G0W0 from r2SCAN gives CsCl-type ClTl (start: r²SCAN) a lowest direct E_g^QP (G0W0 from r2SCAN) of 3.66 eV and a difference between the direct and fundamental band gaps (G0W0 from r2SCAN) of 0.00 eV. In the lab, ClTl (Pm-3m) shows a smallest direct gap of 3.41 eV (CsCl structure, 4.2 K, X6+ to X6-). G0W0 from r2SCAN gives hexagonal HScTe [P-6m2, hexagonal] (start: r²SCAN) a lowest direct E_g^QP (G0W0 from r2SCAN) of 1.46 eV and a difference between the direct and fundamental band gaps (G0W0 from r2SCAN) of 0.04 eV. G0W0 from r2SCAN gives GeSi2O6 [I-42d] a lowest direct E_g^QP (G0W0 from r2SCAN) of 9.03 eV and a difference between the direct and fundamental band gaps (G0W0 from r2SCAN) of 0.00 eV. G0W0 from r2SCAN predicts that monoclinic IrP3Si3 [Cm, monoclinic] (start: r²SCAN) has a lowest direct E_g^QP (G0W0 from r2SCAN) of 2.49 eV and a difference between the direct and fundamental band gaps (G0W0 from r2SCAN) of 0.57 eV. Experimentally, it has a smallest direct gap of 1.8 eV (powder, diffuse reflectance). G0W0 from r2SCAN predicts that Li8Tc6O25 [P1] has a lowest direct E_g^QP (G0W0 from r2SCAN) of 3.95 eV and a difference between the direct and fundamental band gaps (G0W0 from r2SCAN) of 0.00 eV. G0W0 from r2SCAN predicts that orthorhombic CNNaO [Pmn2_1, orthorhombic] (start: r²SCAN) has a lowest direct E_g^QP (G0W0 from r2SCAN) of 8.69 eV and a difference between the direct and fundamental band gaps (G0W0 from r2SCAN) of 0.15 eV. G0W0 from r2SCAN gives monoclinic AlO9P3 [C2/c, monoclinic] (start: r²SCAN) a lowest direct E_g^QP (G0W0 from r2SCAN) of 9.87 eV and a difference between the direct and fundamental band gaps (G0W0 from r2SCAN) of 0.19 eV. G0W0 from r2SCAN gives trigonal Li2ZrN2 (lithium zirconium nitride) [P-3m1, trigonal] (start: r²SCAN) a lowest direct E_g^QP (G0W0 from r2SCAN) of 3.60 eV and a difference between the direct and fundamental band gaps (G0W0 from r2SCAN) of 0.68 eV. G0W0 from r2SCAN gives orthorhombic NaLi5O3 (sodium lithium oxide) [Amm2, orthorhombic] (start: r²SCAN) a lowest direct E_g^QP (G0W0 from r2SCAN) of 7.04 eV and a difference between the direct and fundamental band gaps (G0W0 from r2SCAN) of 0.00 eV. G0W0 from r2SCAN gives trigonal O8RbS2Sc [P-3, trigonal] (start: r²SCAN) a lowest direct E_g^QP (G0W0 from r2SCAN) of 8.79 eV and a difference between the direct and fundamental band gaps (G0W0 from r2SCAN) of 0.08 eV. G0W0 from r2SCAN gives orthorhombic SrSnS3 (strontium tin sulfide) [Pnma, orthorhombic] a lowest direct E_g^QP (G0W0 from r2SCAN) of 2.12 eV and a difference between the direct and fundamental band gaps (G0W0 from r2SCAN) of 0.30 eV. G0W0 from r2SCAN predicts that rhombohedral B2O4Zn [R-3, rhombohedral] (start: r²SCAN) has a lowest direct E_g^QP (G0W0 from r2SCAN) of 8.33 eV and a difference between the direct and fundamental band gaps (G0W0 from r2SCAN) of 0.21 eV.